Simulation summary

ordered Rb₀.₅Na₀.₅LiS in P4mm was studied in GGA-PBEsol, where its computed band gap equals 2.34 eV. Within HSE, zinc-blende HgTe (+1.5% isotropic strain within the (110) plane) is found to have a computed band gap of 0.00 eV. As measured, unstrained HgTe (F-43m) has a band gap of 0 eV (a semimetal, at an unstated temperature). BaMgTe₂ in P4/mmm was studied in CAM-B3LYP, where its computed band gap equals 2.63 eV. Within HSE, Ta₂NbPt in Fm-3m is found to have a computed band gap of 0.00 eV. Ru₃Al in Fm-3m (fixed Fe₃Al cell) was studied in revTPSS, where its computed band gap equals 0.00 eV. YPdCd₄ in F-43m was studied in r2SCAN+SOC, where its computed band gap equals 0.00 eV. Within RS-DDH, K6OSI2 in Fm-3m is found to have a computed band gap of 3.55 eV. NaCd2ScSe3S in Cm was studied in mTASK, where its computed band gap equals 3.34 eV. Within GGA-PBEsol, Al₄N₃As in Cm is found to have a computed band gap of 0.00 eV. K₂HfRuO₆ in Fm-3m (fixed K₂NbRuO₆ cell) was studied in DFT-LDA, where its computed band gap equals 0.00 eV. Within DD-RSH-CAM, Cd₂SnO₄ in Pbam (uniaxially strained by +2.25% along [001]) is found to have a computed band gap of 3.03 eV. BeCdGe₂P₄ in I-4 was studied in LMBJ, where its computed band gap equals 1.59 eV.